DFT results

We ran DFT-PBEsol on CuNiCoTi [P4mm, no. 99] and found that its energy of formation is -0.25 eV per atom. We ran LAK on NiY₆Si₂ [P-62m, no. 189] (remark: doubtful: it includes the strain energy of another functional's geometry) and found that its energy of formation is -0.39 eV per atom. When RhNbBaO₆ [P312, no. 149] is calculated with SevenNet-0 (machine-learned potential), the energy of formation is -1.96 eV per atom. When Zr2CrZn [P4/mmm] is calculated with DFT-r2SCAN (remark: doubtful: a missing or small moment may come from starting with too little spin, or none), the energy of formation is 0.01 eV per atom. We ran DFT-r2SCAN on Ca2Ni6CuAg3 [Imm2] and found that its energy of formation is 0.01 eV per atom. When Ti₂SiAsTe₂ [P-4m2, no. 115] is calculated with r2SCAN+D3(BJ), the energy of formation is -0.73 eV per atom. We ran rev-vdW-DF2 on Ba4Mg3ZnGe4 [Imm2] (remark: doubtful: it includes the strain energy of another functional's geometry) and found that its energy of formation is -0.50 eV per atom. We ran PET-MAD-S 1.6 (machine-learned potential) on Sn₄SiCGe₄ [P1, no. 1] and found that its energy of formation is 0.21 eV per atom. We ran DFT (LDA) on HfNbPd [P4/nmm] (remark: doubtful: it includes the strain energy of another functional's geometry) and found that its energy of formation is -0.44 eV per atom. We ran DFT-PBEsol on Ni₂Si [P4/nmm, no. 129] and found that its energy of formation is -0.55 eV per atom. In the lab, Ni2Si (Pnma) shows a formation enthalpy of -141 kJ/mol (thermochemical value of Oelsen and Samson-Himmelstjerna). We ran DFT-r2SCAN on MgHgZn2Te4 [I-4] and found that its energy of formation is -0.59 eV per atom. When Bi₆Se₄S₂Te₃ [P-1, no. 2] is calculated with PET-OMat-S+D3(BJ) (machine-learned potential), the energy of formation is -0.32 eV per atom.